Calculated properties

cubic calcium indium sulfide by SOGGA => mean high-frequency relative permittivity 6.094, static refractive index n(0) averaged over directions 2.469, Δn (n_e − n_o) 0.000
AgAl5 (space group C2/m) by r²SCAN => average DOS within approximately ±0.4 eV of the Fermi level 0.357 states/eV per atom
TiAu2Cu (space group P4/mmm) by HSE => calculated VBM–CBM gap 0.00 eV
PbSn (space group P-6m2) by LDA => calculated VBM–CBM gap 0.00 eV
LaAgIn5 (space group P4/mmm) by GGA-PBEsol => intrinsic resistivity at 300 K 20.3 μΩ·cm
KTlI2 (space group R3m) by SG4 => volume 43.1 Å³/atom
VIr2Zn (space group P4/mmm) by GGA-PBEsol => incompressibility 252 GPa
Bi4Te3O4 (space group Amm2) by optB86b-vdW (remark: doubtful: it includes the strain energy of another functional's geometry) => E_form -0.86 eV atom⁻¹
SrScAl2 (space group Amm2) by GGA-PBEsol => E_form -0.17 eV atom⁻¹
NaZnSeH (space group R-3m), +1.5% biaxial strain in the (11-20) plane, other dimensions held by HSE => calculated VBM–CBM gap 3.21 eV
Ti3Sn (space group Pmmn) by GGA-PBEsol => average DOS within approximately ±0.2 eV of the Fermi level 1.080 states/eV per atom
elemental nitrogen (space group P6_3/mmc), +4.5% uniaxial strain along [11-20], other dimensions held by LDA (remark: without LO-TO splitting) => top zone-centre optical mode 2289 cm-1 [observed: unstrained N2 (Pa-3): highest zone-centre phonon 2328 cm⁻¹ (Raman)]
MgScNO (space group P4/mmm) by LAK => volume 10.8 Å³/atom
YZnAs (space group P-6m2) by GGA-PBEsol => C13 48.89 GPa, C33 126.2 GPa, C44 61.63 GPa, Drude plasma energy ħω_p along the c axis 2.203 eV, ρ × λ (directional average) 63.75 10⁻¹⁶ Ω m², basal-plane ρλ 66.34 10⁻¹⁶ Ω m²
Cd2Zn2S3Te (space group R3m) by SCAN0 => calculated E_g^dir 1.352 eV
rhombohedral barium bismuth oxide, +1.5% biaxial strain in the (11-20) plane by r²SCAN => half-trace of the in-plane stress tensor (compression negative) 2.064 GPa
MgGeO3 (space group P21/m) by rVV10 => calculated E_g^dir 2.888 eV [observed: MgGeO3 (Pbca): optical gap 5.68 eV (polycrystal, 295 K, diffuse reflectance)]
Sc2TiAlO (space group P4/mmm) by LDA+U+SOC => calculated VBM–CBM gap 0.00 eV
LaAg2InO4 (space group P-3m1) by GGA-PBEsol (remark: doubtful) => directionally averaged hole effective mass (harmonic mean) 2.974 m₀
Ir2Cu3 (space group C2/m) by LAK => calculated VBM–CBM gap 0.00 eV
Ge3Si6C (space group Cm), +3% uniaxial strain along [001] by BEEF-vdW => calculated E_g^dir 0.455 eV
HfRh2Ga (space group Immm) by SG4 => average DOS within approximately ±0.4 eV of the Fermi level 0.285 states/eV per atom
Ta3Zr2CN4 (space group P3m1) by GGA-PBEsol => E_form -1.16 eV atom⁻¹
FePTe (space group P2_1/c) by r2SCAN+rVV10 => volume 16.4 Å³/atom
FePt2Ni (space group P4/mmm) by HSEsol => volume 13.4 Å³/atom
Sc2In2AlN5 (space group C2/m) by HSE => calculated VBM–CBM gap 2.69 eV
ordered AlP0.4As0.6 (space group I-4m2) by r²SCAN => calculated E_g^dir 1.884 eV
CuRh3Al4 (space group Pmmm) by HSE => lowest q = 0 optical phonon frequency ν_opt (minus sign if imaginary) 64.93 cm-1
Nb3Mo (space group C2/m) by LDA => average DOS within approximately ±0.4 eV of the Fermi level 1.001 states/eV per atom
CsKPdICl3 (space group Pm) by HSE => ρ 3.274 g/cm3, nearest-neighbor distance averaged over all atoms 2.675 Å, lattice constant a 7.320 Å, unit cell dimension b 4.505 Å, unit-cell parameter c 7.930 Å, angle between the a and c axes of the conventional cell 97.13 degrees
SrPbCl2I2 (space group P-1) by r2SCAN+rVV10 => electron band mass 0.73 m₀
Nb4ZrS9Te (space group P3m1) by HSE06+D3(BJ) => incompressibility 55 GPa